Calculated properties

[PBEsol] ZrTiN2 (P4/mmm): θ_D^el = 781.9 K
[PBEsol] Zr3HfN4 (Cmmm): θ_D^el = 616.5 K
[CHGNet 0.3.0 (machine-learned potential)] α-Zr (P63/mmc): θ_D^el = 142.0 K; vs experiment: Debye temperature 290 K (compiled low-temperature limit)
[PBEsol] AlScO3 (P63/mmc): θ_D^el = 794.1 K
[PBEsol] CoRu (Cmcm): θ_D^el = 539.0 K
[r2SCAN] AlGaP2 (P3m1): θ_D^el = 491.2 K
[PET-OMat-S (machine-learned potential)] NiLi2SiO4 (Fmm2) (remark: doubtful): θ_D^el = 581.6 K
[r2SCAN] WN (P63/mmc): θ_D^el = 421.3 K
[PBEsol] Cu2HOI (Pnma): θ_D^el = 193.4 K
[PBEsol] GaIn3P3Sb (Pm): θ_D^el = 274.7 K
[SevenNet-0+D3(BJ) (machine-learned potential)] Ga4P2AsSb (Pmm2): θ_D^el = 268.1 K
[vdW-DF-C09] TaCuO3 (R-3c): θ_D^el = 428.2 K
[r2SCAN+rVV10] ScY2AlO6 (P-6m2): θ_D^el = 597.8 K
[PBEsol] Cs2TeCl3Br3 (R3m): θ_D^el = 128.6 K
[PBEsol] MgSiTa2O8 (P2): θ_D^el = 551.1 K
[PBEsol] PtAu (R-3m): θ_D^el = 216.6 K
[PET-OMAD-S (machine-learned potential)] Al6P5As (Cm): θ_D^el = 481.4 K
[r2SCAN] Al5GaAs6 (P31m): θ_D^el = 389.2 K
[r2SCAN] AlGaZnO4 (Imma): θ_D^el = 657.8 K
[PET-MAD-S 1.6 (machine-learned potential)] GaIn2N3 (Imm2): θ_D^el = 439.9 K
[PBE] MnMgF4 (Cmmm): θ_D^el = 458.9 K
[PBE] InScN2 (P-3m1): θ_D^el = 606.5 K
[PBEsol] RbCSeF3 (P21/c): θ_D^el = 134.9 K
[WC] Li2PbO2 (C2/c): θ_D^el = 199.3 K